DFT results

Within MACE-MPA-0 (machine-learned potential), NbW2 [Fmmm, No. 69] is found to have a volume of 17 Å³/atom.

Within MACE-MPA-0 (machine-learned potential), BiO6PbSrTa [Cm, No. 8] ((1+1) SL) is found to have a volume of 18 Å³/atom.

AgAl [Pbcm, No. 57] ((2+2) SL) was studied in WC, where its volume equals 16 Å³/atom. Experiment gives AgAl (R-3m) a volume of 17.18 Å³/atom (diffraction).

Within PBEsol, Al2Ga2SbAs3 [P3m1] (4 + 4 superlattice) is found to have a volume of 24 Å³/atom.

CdSe2Sn [R-3m, No. 166] was studied in PET-OMat-S (machine-learned potential), where its volume equals 26 Å³/atom.

Within r²SCAN, AuSnY [P63mc, No. 186] is found to have a volume of 24 Å³/atom. In experiments on it, the volume is 22.87 Å³/atom (diffraction).

Cs2PtC2 [P-3m1] was studied in r²SCAN, where its volume equals 29 Å³/atom. In experiments on it, the volume is 28.71 Å³/atom (diffraction).

ordered CdS0.5Te0.25Se0.25 [P-4m2, No. 115] ((1+1) SL) was studied in PET-MAD-S 1.6 (machine-learned potential), where its volume equals 28 Å³/atom.

Within r²SCAN, Ag3Au3In2 [P-6m2, No. 187] is found to have a volume of 18 Å³/atom.

Within PET-MAD-S 1.6 (machine-learned potential), ordered Sn0.125Ge0.125Si0.75 [P3m1, No. 156] ((2+2) SL) is found to have a volume of 22 Å³/atom.

Within PBEsol, InSn [P3m1] (2 + 2 superlattice) is found to have a volume of 26 Å³/atom.

Within PBE+D3(BJ), 1T-titanium diselenide is found to have a volume of 20 Å³/atom. As measured, it has a volume of 21.80 Å³/atom (diffraction).